gratonite (Pb9As4S15): theory against experiment

Volume. Calculations give 25.42 Å³/atom with r²SCAN+rVV10. Measurements give 25.38 Å³/atom (diffraction).

Band gap. Calculations give 2.04 eV with G0W0 with spin-orbit coupling, 2.21 eV with hybrid DFT (HSE06) and 1.81 eV with r²SCAN+rVV10. Experiment gives 1.59 eV (gratonite, powder, diffuse reflectance spectroscopy) and 1.6 eV (gratonite).

Density. Calculations give 6.17 g/cm³ with r²SCAN+rVV10. Measurements give 6.22 g/cm³ (gratonite, specific gravity of mineral), 6.2 g/cm³ (gratonite), 6.17 g/cm³ (gratonite, calculated from X-ray cell) and 6.23 g/cm³ (gratonite, calculated from X-ray cell).